First-principles data

formula; symmetry; method; theoretical band gap by G0W0 [eV]; experimental value
KInClF3; Cmcm; G0W0 from r2SCAN; 7.96; -
AsOCl; P4/nmm; G0W0 from r2SCAN; 2.85; -
SrBi2O6; P-31m; G0W0 from r2SCAN; 3.12; optical gap 1.93 eV (diffuse reflectance)
AgAlSeS; I212121; G0W0 from r2SCAN; 3.00; -
orthorhombic GeSe; -; G0W0 from r2SCAN; 1.56; band gap 1.1 eV (orthorhombic, indirect)
PbMg2SnO6; R-3; G0W0 from r2SCAN; 3.65; -
TlGeCl7; P-3; G0W0 from r2SCAN; 4.68; -
TlPO4; Pnma; G0W0 from r2SCAN; 3.44; -
PbYBiO6; P312; G0W0 from r2SCAN; 3.04; -
Ra2Ca2Bi2O; I4/mmm; G0W0 from r2SCAN; 1.29; -
ZnCl2; R-3m; G0W0 from r2SCAN; 6.74; -
Li2SnTeO6; Pnn2; G0W0 from r2SCAN; 5.12; band gap 4.0 eV